Simulation summary

formula & symmetry & functional & remark & result & experimental value \\
\hline
rock-salt yttrium monotelluride & Fm-3m & DFT-PBE & - & energy of formation -1.32 eV per atom & - \\
rhombohedral Ba$_{4}$NiRe$_{2}$O$_{12}$ & R3m & r2SCAN+U & - & energy of formation -2.54 eV per atom & - \\
CrVO3 & P2/c & r2SCAN+U & - & volume 9.9 Å³ per atom & - \\
cubic CrGa & Fd-3m & HSE06+D3 & - & calculated band gap 0.00 eV & - \\
trigonal CuAlS$_{2}$ (copper aluminum disulfide) & P3m1 & hybrid DFT (HSE06) & - & net moment 0.00 μB per atom & - \\
triclinic Li$_{3}$AlS$_{3}$ & P1 & r2SCAN+rVV10 & - & density 1.92 g/cm³; cohesive energy 4.00 eV/atom & - \\
CaPr2S4 & I-42d & hybrid DFT (HSE06) & 4f levels left out & calculated band gap 2.94 eV & - \\
cubic NaMn$_{3}$O$_{4}$ & Pm-3m & DFT (r2SCAN) & - & volume 10.3 Å³ per atom & - \\
Ti3Pd4Sb4 & P-43m & DFT-PBE & - & energy of formation -0.56 eV per atom & - \\
monoclinic GdAgCuI$_{5}$ & C2 & DFT (r2SCAN) & - & energy of formation -0.90 eV per atom & - \\
cubic PmMg$_{15}$Pb$_{8}$ & F-43m & DFT (r2SCAN) & - & energy of formation -0.18 eV per atom & - \\
trigonal AgAlS$_{2}$ (silver aluminium sulfide) & P3m1 & DFT (r2SCAN) & - & volume 18.4 Å³ per atom & volume 18.14 Å³/atom (diffraction) \\
MgCu2-type lanthanum dialuminide & - & DFT-PBE & - & energy of formation -0.49 eV per atom & formation enthalpy -151 kJ/mol (cubic, 298 K) \\
NaBaP & P63/mmc & HSEsol & - & volume 27.6 Å³ per atom & NaBaP (P-62m): volume 28.37 Å³/atom (diffraction) \\
trigonal CuSbSe$_{2}$ (copper antimony diselenide) & P-3m1 & r2SCAN+rVV10 & - & net moment 0.00 μB per atom & - \\
tetragonal LiTbNiSb$_{2}$ & P4/nmm & DFT (r2SCAN) & - & density 7.34 g/cm³; energy above competing phases 119 meV/atom; states at Fermi level 0.24 per eV per atom & - \\